Computed values

crystal  symmetry  system  functional  remark  result  lab value
Cd₃STe₂  #44  -  DFT (PBEsol)  -  theoretical VBM–CBM gap 0.5 eV  -
RbY₂CsS₄  #187  -  DFT (LDA)  -  minimum optical phonon frequency ω_min at the Γ point (imaginary modes negative) 51.70 1/cm  -
YGaTe₂  #38  -  PET-MAD-S 1.6 (machine-learned potential)  doubtful: this method may have relaxed the cell to another structure than the given one  minimum optical phonon frequency ω_min at the Γ point (imaginary modes negative) 50.64 1/cm  -
Ga₄P₂AsSb  #111  -  DFT (PBEsol)  -  E_form -0.3 eV atom⁻¹  -
BaSe3  C2/m  -  DFT (PBEsol)  -  E_form -1.0 eV atom⁻¹  -
GaAlPSb  #26  -  DFT (LDA)  without LO-TO splitting  top zone-centre optical mode 436 1/cm  -
CsRbZnSe  F-43m  on the lattice of CsRbZnTe  DFT (PBEsol)  -  minimum optical phonon frequency ω_min at the Γ point (imaginary modes negative) 28.08 1/cm; mean high-frequency relative permittivity 6.284; zero-frequency electronic refractive index (directional average) 2.507; birefringence (ne − no) 0.000  -
HfMoS3Te  P3m1  +1.6% biaxial strain in the (0001) plane  DFT (r2SCAN)  -  density of states N(E) averaged over approximately EF ± 0.2 eV 0.324 states/eV per atom  -
magnesium metagermanate  #155  -  PET-OMat-S (machine-learned potential)  without LO-TO splitting  top zone-centre optical mode 683 1/cm  MgGeO3 (R-3): highest zone-centre phonon 719 cm⁻¹ (powder, 293 K, Raman spectroscopy)
ZnScSe₂  #123  -  DFT (LDA)  -  E_form -1.1 eV atom⁻¹  -
PbTi₂SnO₆  #160  -  DFT (PBEsol)  -  low-frequency dielectric constant 134  -
Li4OCl2  I4/mmm  -  DFT (PBEsol)  -  c33 76.21 GPa; c44 26.90 GPa; νH 0.239; vL (polycrystal) 6.274 km/s; transverse sound velocity vt of the polycrystalline aggregate 3.673 km/s; Debye temperature ΘD from the average sound velocity 515.6 K  -
CdS  P63mc  at 10 GPa  DFT (PBEsol)  without LO-TO splitting  top zone-centre optical mode 353 1/cm  CdS (F-43m): highest zone-centre phonon 246 cm⁻¹ (film, 4.1 nm, 100 K, in situ resonant Raman)
ordered Mo₂Si₀.₇₅Ge₀.₂₅  #89  -  hybrid DFT (HSE06)  -  volume 14 Å^3/atom  -
SrZn₂N₂  #164  -  PBEsol+D3(BJ)  doubtful: it includes the strain energy of another functional's geometry  E_form -0.5 eV atom⁻¹  -
In4PBi3  P-43m  -  HISS  -  volume 34 Å^3/atom  -
1T-MnSe2  P-3m1  +0.75% biaxial strain in the (0001) plane  rVV10  -  density of states N(E) averaged over approximately EF ± 0.2 eV 0.525 states/eV per atom; Fermi-surface average of vF 2.713 10⁵ m/s; degree of spin polarisation around EF -18.95 %; largest single-site spin moment (m_max) 3.023 Bohr magnetons; strain energy 0.533 meV per atom; ⟨σ∥⟩ (tension positive) 0.564 GPa  unstrained MnSe2 (cubic, Pa-3): ordered moment 5 μB (for Mn, 4.2 K)
NaLiS  F-43m  -  hybrid DFT (HSE06)  -  theoretical VBM–CBM gap 4.2 eV  -
AgVF₆  #12  [010] axis strained uniaxially by -1%  DFT (PBEsol)  doubtful  low-frequency dielectric constant 8  -
magnesium orthosilicate  #227  -  HSE06+BSE  -  binding energy E_bind of the lowest momentum-direct exciton 0.752 eV; 589 nm refractive index with excitonic contributions included 1.705  Mg2SiO4 (forsterite): refractive index 1.67 (at 589 nm, single value for birefringent crystal)
Zr₂InMg  #123  keeping the Zr₂InAl lattice  DFT (r2SCAN)  -  room-temperature resistivity 32 μΩ-cm  -
KSe₈  #139  -  hybrid DFT (HSE06)  -  volume 37 Å^3/atom  -
CdAl2O4  Pnma  -  SevenNet-0 (machine-learned potential)  -  E_form -2.4 eV atom⁻¹  CdAl2O4 (Fd-3m): formation enthalpy -1917 kJ/mol (298 K, Kubaschewski's thermochemical tables)
Sr₂Ni₃AuZn₄  #38  -  DFT (r2SCAN)  -  density of states N(E) averaged over approximately EF ± 0.4 eV 0.502 states/eV per atom; maximum phonon frequency at Γ (simulation cell) 223.1 1/cm  -